Simulation summary

GaAlAsSb (space group Pmm2), -1.6% biaxial strain in the (001) plane by PBEsol (remark: doubtful: the gap is so narrow that the bands may be crossed or inverted) → computed E$_{g}$ 0.09 eV
PtCuGa$_{4}$ (space group #123) by LAK → volume 17.4 Å³/atom
Sc$_{2}$YAlN$_{4}$ (space group #99), fixed Sc$_{2}$InAlN$_{4}$ cell by HISS → computed minimum direct band gap 1.442 eV
Sc$_{2}$Co$_{3}$Ga (space group #166), P = 10 GPa by HSE03 → volume 13.1 Å³/atom
CsPSSe2 (space group Immm) by r2SCAN+SOC (remark: doubtful) → average electron effective mass 0.92 m₀
CoNiCu (space group #44) by PBEsol → electronic density of states near the Fermi level (within about 0.2 eV) 1.202 states/eV per atom, average band velocity magnitude at E$_{F}$ 2.322 10⁵ m/s, spin polarization P close to the Fermi level -73.92 %, G$_{VRH}$ 91.16 GPa, VRH-averaged elastic modulus E 238.9 GPa, max. atomic spin moment m$_{s}$ 1.690 Bohr magnetons
ordered In$_{0.5}$Ga$_{0.5}$S (space group #11), (010) in-plane biaxial strain of +0.8% by HSE06 → maximum first-shell bond length around gallium 2.369 Å, ε$_{zz}$ (z normal to the (010) plane) -0.073 %
CaAu$_{2}$AgZn$_{2}$ (space group #164), (0001) in-plane biaxial strain of -2% by MACE-MPA-0 (machine-learned potential) → lowest q = 0 optical phonon frequency ν$_{opt}$ (minus sign if imaginary) 53.08 1/cm
Ti$_{6}$HfAl (space group #187), (0001) in-plane biaxial strain of +1% by PBEsol (remark: without LO-TO splitting) → highest phonon wavenumber at q = 0 (without LO–TO splitting) 279 1/cm
TaZrC$_{2}$ (space group #59) by r2SCAN → electron-phonon coupling parameter 0.623, electron mean free path (EMFP) at 300 K 5.501 nm
SnSi$_{2}$ (space group #12) by PET-OMat-S (machine-learned potential) → κ$_{l}$,avg (300 K) 27.94 W/(m·K), Tr(κ$_{L}$)/3 at 300 K with zero isotopic mass variance 30.31 W/(m·K)
AgAlS$_{2}$ (space group #115), P = 1 GPa by r2SCAN → volume 20.9 Å³/atom; vs expt.: AgAlS2 (P3m1) at ambient pressure: volume = 18.14 Å³/atom (diffraction)
MgLaAg$_{2}$Zn$_{2}$ (space group #164) by PBEsol (remark: without LO-TO splitting) → highest phonon wavenumber at q = 0 (without LO–TO splitting) 211 1/cm
Ti$_{2}$Rh (space group #139) by mBEEF → volume 15.1 Å³/atom
WPt$_{8}$ (space group #139) by PBEsol → volume 15.0 Å³/atom
cubic spinel CdV$_{2}$O$_{4}$ by PET-OMat-S (machine-learned potential) (remark: not the ground state; without LO-TO splitting) → highest phonon wavenumber at q = 0 (without LO–TO splitting) 635 1/cm
TaMoRhPt (space group Pmmm) by PBEsol → electronic density of states near the Fermi level (within about 0.2 eV) 0.528 states/eV per atom, average band velocity magnitude at E$_{F}$ 6.194 10⁵ m/s, G$_{VRH}$ 149.2 GPa, VRH-averaged elastic modulus E 381.5 GPa, isotropic Poisson ratio (VRH) 0.278, longitudinal wave speed c$_{L}$ in a polycrystal 5.536 km/s
Cs$_{2}$AlH$_{5}$ (space group #123) by PET-MAD-S 1.6 (machine-learned potential) → lowest q = 0 optical phonon frequency ν$_{opt}$ (minus sign if imaginary) -68.99 1/cm
β-SrBr2 (space group Fm-3m) by PBEsol → volume 32.6 Å³/atom; vs expt.: SrBr2 (P4/n): volume = 32.22 Å³/atom (diffraction)
ordered InSb$_{0.75}$P$_{0.25}$ (space group #8) by PBEsol → lowest q = 0 optical phonon frequency ν$_{opt}$ (minus sign if imaginary) 26.80 1/cm
CrB-type CaSi (space group Cmcm), -3% uniaxial strain along [100], other dimensions held by r2SCAN (remark: without LO-TO splitting) → highest phonon wavenumber at q = 0 (without LO–TO splitting) 385 1/cm; vs expt.: CaSi (Cmcm): highest zone-centre phonon = 355.9 cm⁻¹ (film, micro-Raman at room temperature)
GaAl$_{2}$P$_{2}$As (space group #119) by PBEsol → speed of sound (shear waves, polycrystal) 3.651 km/s, Debye temperature (elastic) 437.3 K
LaCeIr$_{2}$Ga$_{6}$ (space group #38) by r2SCAN → volume 19.4 Å³/atom
Ca6Al2C (space group C2/m) by r2SCAN-L → electronic density of states near the Fermi level (within about 0.2 eV) 1.192 states/eV per atom
CuPN2 (space group I-42d) by r2SCAN → lowest q = 0 optical phonon frequency ν$_{opt}$ (minus sign if imaginary) 115.9 1/cm, mean clamped-ion dielectric constant 6.073, long-wavelength refractive index n$_{∞}$ averaged over polarisation directions 2.464, birefringence Δn (n$_{e}$ − n$_{o}$) -0.030
Al$_{2}$Se$_{3}$ (space group #167) by HSE06 → computed minimum direct band gap 2.330 eV; vs expt.: Al2Se3 (defect wurtzite, P63mc): band gap = 3.1 eV (300 K)
Re2SSeTe2 (space group R3m) by PBEsol (remark: doubtful: it includes the strain energy of another functional's geometry) → ΔH$_{f}$ 0.11 eV atom⁻¹
LaCuSb (space group #109) by MACE-MPA-0 (machine-learned potential) → G$_{VRH}$ 37.97 GPa, VRH-averaged elastic modulus E 95.86 GPa, C$_{11}$ 107.9 GPa, C$_{12}$ 40.85 GPa, C$_{13}$ 44.63 GPa, C$_{33}$ 131.9 GPa
Ti2ZnGe3 (space group Amm2) by LDA (remark: doubtful: it includes the strain energy of another functional's geometry) → ΔH$_{f}$ -0.48 eV atom⁻¹
Sr$_{2}$CN$_{2}$ClBr (space group #8) by MACE-MPA-0 (machine-learned potential) → ΔH$_{f}$ -1.62 eV atom⁻¹
orthorhombic KNbO$_{3}$, (001) biaxial strain, ε$_{∥}$ = +2.4%, ε$_{⊥}$ = 0 by HSE06 → computed minimum direct band gap 4.351 eV
L12-ordered Fe$_{3}$Pt, (111) in-plane biaxial strain of -1.5% by LDA (remark: doubtful) → energy relative to the unstrained structure 12.81 meV/atom, mean in-plane stress σ$_{∥}$ (positive = tensile) -12.78 GPa